{"compound": "hexagonal LaPdAs", "space_group": "P6_3/mmc", "method": "r²SCAN", "volume [Å3/atom]": 22.4}
{"compound": "monoclinic Mn4NbS8", "space_group": "Cm", "method": "r²SCAN", "density [g cm⁻³]": 3.68, "decomposition energy ΔEd (compound minus competing phases) [meV per atom]": 59, "cohesive energy [eV per atom]": 4.24}
{"compound": "tetragonal UMnPO", "space_group": "P4/nmm", "method": "r2SCAN+rVV10", "ΔHf [eV per atom]": -1.96}
{"compound": "monoclinic As2Se2S", "space_group": "P2_1/m", "method": "r2SCAN+rVV10", "volume [Å3/atom]": 23.5}
{"compound": "monoclinic MgP4", "space_group": "C2/c", "method": "r²SCAN", "magnetic moment [Bohr magnetons per atom]": 0.00}
{"compound": "monoclinic RbTlBr3", "space_group": "C2", "method": "r2SCAN+rVV10", "calculated E_gap [eV]": 2.09}
{"compound": "rhombohedral Ba3Pb2Bi2O12", "space_group": "R32", "method": "the learned potential PET-MAD, at its own relaxed structure and not DFT's", "MLIP-relaxed volume [Å3/atom]": 16.00, "E_f (MLIP energies, MLIP-relaxed geometries) [eV per atom]": -1.655, "energy relative to competing phases from a machine-learning potential at its own optimized geometries [meV per atom]": 78}
{"compound": "tetragonal Pd4Zn3Al", "space_group": "P4/mmm", "method": "r²SCAN", "calculated E_gap [eV]": 0.00}
{"compound": "monoclinic NiFeF5", "space_group": "C2", "method": "a study of an altermagnet's splitting in HSE06 (with r2SCAN+U's k-mesh correction)", "mean altermagnetic spin-splitting energy calculated with the HSE06 hybrid functional [eV]": 0.026}
{"compound": "cubic KAgF3", "space_group": "Fd-3m", "experimental value": "KAgF3 (Cmmm): volume = 16.10 Å³/atom (diffraction)", "method": "r²SCAN", "volume [Å3/atom]": 17.6}
{"compound": "Fe5Rh7Sn4", "space_group": "I222", "method": "GGA-PBE", "density [g cm⁻³]": 10.15, "decomposition energy ΔEd (compound minus competing phases) [meV per atom]": 30, "cohesive energy [eV per atom]": 5.07, "Fermi-level density of states [per eV per atom]": 0.47}
{"compound": "PdBrCl", "space_group": "Pc", "method": "HSE", "calculated min. direct gap [eV]": 2.14}
{"compound": "trigonal NaMgMoF6", "space_group": "P-31c", "method": "r2SCAN+U", "calculated E_gap [eV]": 5.01}
{"compound": "cubic ScCu4Al", "space_group": "F-43m", "method": "r²SCAN", "magnetic moment [Bohr magnetons per atom]": 0.00}
{"compound": "Sm3ZrSb5", "space_group": "P63/mcm", "method": "r²SCAN", "density [g cm⁻³]": 7.85, "decomposition energy ΔEd (compound minus competing phases) [meV per atom]": 76, "Fermi-level density of states [per eV per atom]": 0.39}
{"compound": "Rb2LaUSe4", "space_group": "P2/m", "method": "GGA-PBE", "ΔHf [eV per atom]": -1.50}
{"compound": "CsPF6", "space_group": "R-3m", "method": "r2SCAN0", "volume [Å3/atom]": 16.8}
{"compound": "orthorhombic BaAgAuTe2", "space_group": "Pnma", "method": "r2SCAN+rVV10", "volume [Å3/atom]": 29.3}
{"compound": "hexagonal WB", "space_group": "P-6m2", "experimental value": "WB (I41/amd): bulk modulus = 381 GPa (powder, radial X-ray diffraction in a diamond anvil cell to 36 GPa)", "method": "GGA-PBE", "bulk modulus B [GPa]": 290}
{"compound": "tetragonal LiBaTeF", "space_group": "P4/nmm", "method": "HSE", "calculated E_gap [eV]": 3.38}
{"compound": "tetragonal SrCrHO2", "space_group": "P4/mmm", "method": "DFT (HSE06)", "energy gap Eg of the HSE06 starting point for one-shot GW [eV]": 2.71}
{"compound": "rhombohedral CsK2Au3Sb2", "space_group": "R-3m", "method": "r2SCAN+rVV10", "calculated min. direct gap [eV]": 1.23}
{"compound": "monoclinic Li2MnF5", "space_group": "C2/c", "experimental value": "volume = 10.62 Å³/atom (diffraction)", "method": "r2SCAN+rVV10", "volume [Å3/atom]": 10.3}
{"compound": "tetragonal CaSO4", "space_group": "I4_1/a", "experimental value": "CaSO4 (CaSO4 II (anhydrite), Cmcm): density = 2.96 g/cm³", "method": "HSE", "calculated min. direct gap [eV]": 8.31, "density [g cm⁻³]": 3.26, "decomposition energy ΔEd (compound minus competing phases) [meV per atom]": 66}
{"compound": "orthorhombic Fe2O3", "space_group": "Imma", "experimental value": "Fe2O3 (trigonal, R-3c): formation enthalpy = -822.2 kJ/mol (293 K)", "method": "HSE", "ΔHf [eV per atom]": -1.74}
{"compound": "Ba3VO3(BO3)", "space_group": "P-1", "method": "r2SCAN+U", "largest atom-resolved magnetic moment [μB]": 1.29, "μ_0M_s [T]": 0.00, "energy by which FM order is favored over the best competing order [meV per magnetic atom]": -186}
{"compound": "NbSBr", "space_group": "Imm2", "method": "r2SCAN+rVV10", "ΔHf [eV per atom]": -1.26}
{"compound": "CuAlSnS4", "space_group": "I-4", "method": "r²SCAN", "ΔHf [eV per atom]": -0.74}
{"compound": "rhombohedral BaMg4SnSb2", "space_group": "R-3m", "method": "HSE", "calculated min. direct gap [eV]": 1.48}
{"compound": "monoclinic Eu2NbMoN4", "space_group": "P2/m", "method": "GGA-PBE", "largest atom-resolved magnetic moment [μB]": 6.32, "μ_0M_s [T]": 1.44, "absolute DOS spin polarization at EF [%]": 50}
{"compound": "rhombohedral Ta7Os2Sn", "space_group": "R-3m", "method": "r²SCAN", "ΔHf [eV per atom]": -0.20}
{"compound": "orthorhombic KTeF7", "space_group": "Cmcm", "method": "r²SCAN", "volume [Å3/atom]": 22.2}